{"formula": "L12 VRh3", "case": "+0.75% uniaxial strain parallel to [111]", "xc": "OFR2", "atomic volume [Å^3/atom]": 13.4, "experimental value": "unstrained VRh3 (Pm-3m): volume = 13.55 Å³/atom (diffraction)"}
{"formula": "lanthanum tungsten nitride (LaWN3)", "sg": "Pm, no. 6", "xc": "DFT-PBEsol", "ρ [g/cm3]": 9.501, "⟨dNN⟩ [angstrom]": 2.017, "cell parameter a [angstrom]": 4.016, "b-axis lattice constant [angstrom]": 3.921, "lattice constant c [angstrom]": 4.049, "conventional unit cell angle β [°]": 90.78}
{"formula": "Pd8B3C", "sg": "P422, no. 89", "xc": "SevenNet-l3i5 (machine-learned potential)", "lowest q = 0 optical phonon frequency ν_opt (minus sign if imaginary) [cm⁻¹]": -190.9}
{"formula": "Sb4O2S2TeSe", "sg": "Cm", "xc": "BEEF-vdW", "effective mass of electrons [m_0]": 0.40}
{"formula": "V-Al-Zn compound V6AlZn", "sg": "Pm-3, no. 200", "xc": "r2SCAN+rVV10", "N(E) within ~0.2 eV of EF [states/eV per atom]": 1.737}
{"formula": "Al2NP", "sg": "R3m, no. 160", "xc": "DFT-HSE06", "atomic volume [Å^3/atom]": 14.9}
{"formula": "Zr-Zn-Ga compound ZrZn2Ga", "sg": "Fm-3m, no. 225", "xc": "DFT-r2SCAN", "formation energy [eV/atom]": -0.04}
{"formula": "zirconium titanium lead nitride ZrTiPbN2", "sg": "Cmcm, no. 63", "case": "with the lattice vectors of ZrTiPbO2", "xc": "DFT-HSE06", "computed bandgap energy [eV]": 0.00}
{"formula": "magnesium zirconate (MgZrO3)", "sg": "R-3c, no. 167", "xc": "DFT-PBEsol", "C44 [GPa]": 84.00, "Poisson's ratio νH in the Hill approximation": 0.301, "longitudinal sound velocity vl (polycrystalline) [km/s]": 8.021, "vt (polycrystal) [km/s]": 4.281, "Debye temperature (elastic) [K]": 622.5}
{"formula": "Ti-Mg compound Ti3Mg2", "sg": "R-3m, no. 166", "case": "-2.4% equibiaxial strain in (0001)", "xc": "DFT-r2SCAN", "lowest q = 0 optical phonon frequency ν_opt (minus sign if imaginary) [cm⁻¹]": 170.1}
{"formula": "ordered Mg0.25Cd0.75S", "sg": "P3m1, no. 156", "case": "+3% [0001] uniaxial strain, lateral dimensions fixed", "xc": "PET-OMAD-S+D3(BJ) (machine-learned potential)", "ΔE vs. the undeformed cell [meV atom⁻¹]": 6.092, "tension-positive uniaxial stress [GPa]": 2.747}
{"formula": "Ru-Co-Al compound Ru2CoAl3", "sg": "P4/mmm, no. 123", "xc": "r2SCAN+rVV10", "formation energy [eV/atom]": -0.64}
{"formula": "lanthanum nickel platinum silicide La2Ni8PtSi", "sg": "Immm, no. 71", "xc": "DFT-PBEsol", "N(E) within ~0.4 eV of EF [states/eV per atom]": 0.845, "GH [GPa]": 64.09, "polycrystalline Young's modulus (Hill) [GPa]": 169.9, "Poisson's ratio νH in the Hill approximation": 0.326, "longitudinal sound velocity vl (polycrystalline) [km/s]": 5.115, "vt (polycrystal) [km/s]": 2.601}
{"formula": "ZnInGaTeS3", "sg": "P1, no. 1", "xc": "MACE-MPA-0 (machine-learned potential)", "GH [GPa]": 21.09, "polycrystalline Young's modulus (Hill) [GPa]": 53.80, "maximum phonon frequency at Γ (simulation cell) [cm⁻¹]": 306.5, "excess enthalpy over a mechanical mixture of I-4 ZnInGaTe4 and I-4 ZnInGaS4 [meV atom⁻¹]": 28.26, "Poisson's ratio νH in the Hill approximation": 0.275, "longitudinal sound velocity vl (polycrystalline) [km/s]": 3.970}
{"formula": "MgNiP", "sg": "P4/nmm", "xc": "DFT-r2SCAN", "cell parameter a [angstrom]": 3.778, "lattice constant c [angstrom]": 5.875, "ρ [g/cm3]": 4.514, "⟨dNN⟩ [angstrom]": 2.409}
{"formula": "Rb2CdBr4", "sg": "I4/mmm", "case": "on the lattice of Rb2CrBr4", "xc": "DFT-r2SCAN", "lowest q = 0 optical phonon frequency ν_opt (minus sign if imaginary) [cm⁻¹]": 35.55}
{"formula": "strontium copper telluride SrCu2Te2", "sg": "I4/mmm, no. 139", "xc": "rev-vdW-DF2", "formation energy [eV/atom]": -0.59}
{"formula": "magnesium yttrium nitride MgY3N", "sg": "Pm-3m, no. 221", "case": "+3% equibiaxial strain in (001)", "xc": "DFT-HSE06", "remark": "doubtful: the average over energy may be far from the value at the Fermi level itself, and can even change the other way", "N(E) within ~0.2 eV of EF [states/eV per atom]": 0.494}
{"formula": "MnP-type palladium monosilicide", "case": "-1.2% equibiaxial strain in (100)", "xc": "DFT-r2SCAN", "N(E) within ~0.2 eV of EF [states/eV per atom]": 0.266, "avg. in-plane stress (+ = tension) [GPa]": -3.116}
{"formula": "Pb8Si7C", "sg": "R3m, no. 160", "xc": "DFT-r2SCAN", "computed bandgap energy [eV]": 0.00}
{"formula": "NiSiP2", "sg": "C2, no. 5", "xc": "DFT-HSE06", "computed bandgap energy [eV]": 0.00}
{"formula": "francium gold sulfide FrAu3S2", "sg": "P-3m1, no. 164", "xc": "PET-MAD-S 1.6 (machine-learned potential)", "atomic volume [Å^3/atom]": 30.9}
{"formula": "Pt4NiPd3Si4", "sg": "I-42m", "xc": "AM05", "computed bandgap energy [eV]": 0.00}
{"formula": "Al2AsPSe6Te2", "sg": "P1, no. 1", "case": "with the lattice vectors of Ga2AsPSe6Te2", "xc": "DFT-PBEsol", "computed bandgap energy [eV]": 0.54}